r²SCAN predicts that Ac2SbTe (space group R-3m) has a formation enthalpy of -1.69 eV per atom.
r²SCAN gives a (211) slab of NaCl-type rhodium monohydride a vacuum work function of 5.48 eV.
learned potential, on a structure that it relaxed and DFT didn't predicts that a (11-21) slab of ScOsSi (space group P-62m) has an E_ads(N) (MLIP relaxation and energy) of -1.26 eV.
r2SCAN+rVV10 gives BaGeH (space group Cmcm) a formation enthalpy of -0.60 eV per atom.
DD-r2SCANH with spin-orbit coupling predicts that glaserite-type Cs3NaMo2O8 has a calculated Eg of 8.14 eV.
r²SCAN gives Zr6N7 (space group C2/m) a magnetic moment per atom of 0.00 μB per atom.
PBE predicts that ordered Mg0.5Cd0.5Pt3 (space group Fm-3m) has a theoretical density of 16.91 g/cc, a decomposition energy ΔEd (compound minus competing phases) of 17 meV/atom, a cohesive energy Ec of 4.81 eV per atom and a DOS(EF) of 1.10 per eV per atom.
r²SCAN gives AlTaO4 (space group P2/c) a magnetic moment per atom of 0.00 μB per atom.
r²SCAN gives La3Tl5 (space group Cmcm) a theoretical density of 9.90 g/cc, a decomposition energy ΔEd (compound minus competing phases) of -42 meV/atom, a cohesive energy Ec of 3.32 eV per atom and a DOS(EF) of 0.60 per eV per atom.
HSE06 predicts that 2H-CuScO2 (space group P63/mmc) has a calculated direct gap Eg^dir of 3.77 eV, a theoretical density of 4.56 g/cc and a decomposition energy ΔEd (compound minus competing phases) of -14 meV/atom. When CuScO2 (3-layer polytype, R-3m) is measured, the optical gap is 3.88 eV (powder, UV-vis absorption spectra).
PBE gives a (211) slab of La3Pb (space group Pm-3m) a surface energy σ of 0.82 J/m^2.
HSE06 gives ZrSiS4 (space group P-1) a calculated direct gap Eg^dir of 2.82 eV.
HSE06 gives Zn4SiTe6 (space group P-421m) a calculated Eg of 1.98 eV.
r2SCAN+rVV10 gives NaLaTe2 (space group I41/amd) a formation enthalpy of -1.64 eV per atom.
r2SCAN gives MoS2 grown at 400 °C (anion share 0.3) with Nb at a doping level of 10^20.5 cm⁻³ (remark: in holes, at the solubility limit) a log10 of the doping limit in cm⁻³ of 19.37.
r²SCAN gives La4Ni2CdSn (space group I4/mcm) a formation enthalpy of -0.49 eV per atom.
HSE06 predicts that La2Pr2O4Se3 (space group Amm2) has a volume per atom of 20.8 Å3/atom.
a learned potential, on a structure that the potential relaxed and DFT didn't gives PbVO3Cl (space group P21/c) a V_MLIP (MLIP-relaxed geometry, not DFT-relaxed) of 16.30 Å3/atom, an energy of formation ΔEf from a machine-learned interatomic potential at the geometry optimized with that potential rather than DFT of -1.862 eV per atom and a ML-potential decomposition energy (negative if stable, structure relaxed by the potential and not by DFT) of 81 meV/atom.
PBEsol gives rock-salt thorium(IV) carbide (space group Fm-3m) a volume per atom of 18.6 Å3/atom.
r2SCAN+rVV10 gives a (100) slab of ThIrGe3 (space group Cmmm) a vacuum work function of 5.09 eV.
PBE with ACBN0's U's gives Al2SeS2 (space group I41md) a calculated energy gap Eg at the ACBN0 level of 3.38 eV.
PBE predicts that the cation-first GaIn3As4-on-Ga3InAs4 heterojunction at a strain of +0.8% (remark: positive if it keeps its carrier in the second material) has a valence band discontinuity of -0.0934 eV and a CBO of -0.114 eV.
HSE06 predicts that ThSi2PoO8 (space group I-4m2) has a calculated direct gap Eg^dir of 5.41 eV.
r²SCAN gives MgAgAs-type ErNiSb a formation enthalpy of -1.02 eV per atom.
HSE (32% exact exchange) predicts that Sn in Al26Ga20B2N48 has a formation energy relative to the unstrained binary compounds of 82 meV per cation.
a learned potential, harmonic, on a structure that the potential relaxed and DFT didn't gives trizinc bis(orthophosphate) (space group P21/c) (element: Zn) a frequency of the softest zone-centre optic mode with a machine-learning interatomic potential (negative when imaginary) of 71 1/cm, a highest Γ-point phonon frequency without LO-TO splitting (machine-learning potential) of 1164 1/cm, a lowest cell-doubling zone-boundary phonon frequency (MLIP, imaginary modes shown as negative) of 46 1/cm, a frequency of the most unstable phonon mode with a machine-learned interatomic potential (negative, or 0 if all modes are stable) of 0 1/cm, a highest phonon wavenumber calculated with a machine-learning force field of 1190 1/cm and a mean phonon frequency ⟨ω⟩ (MLIP) of 466 1/cm.
r2SCAN+rVV10 predicts that LiBiMgCl6 (space group P312) has an electron density-of-states effective mass of 2.02 mₑ, a smallest principal value of the conduction-band effective mass tensor of 1.07 mₑ, an electron effective mass in the heaviest direction of 10.8 mₑ, an energy separation to the next conduction band at the CBM of 0.47 eV, a density of states effective mass of holes mdh of 2.37 mₑ and a minimum eigenvalue of the hole effective-mass tensor of 1.32 mₑ.
G0W0@r2SCAN predicts that Pb2MgTeO6 (space group R-3) has a calculated Eg^QP (G₀W₀) of 4.66 eV.
HSE06 gives Sr2Au3TaO6 (space group P6322) a calculated direct gap Eg^dir of 3.20 eV.
r²SCAN predicts that Os6B6H (space group P31m) (treated as non-magnetic) has a formation enthalpy of -0.14 eV per atom.
B3LYP-D3(BJ) saddle energies with OrbMol vibrations in transition-state theory gives (dimethylamino)dimethylsilane at 150 °C a base-10 logarithm of the selectivity for oxide of 9.42.
r²SCAN predicts that Lu2MgSe4 (space group R-3m) has a formation enthalpy of -1.85 eV per atom.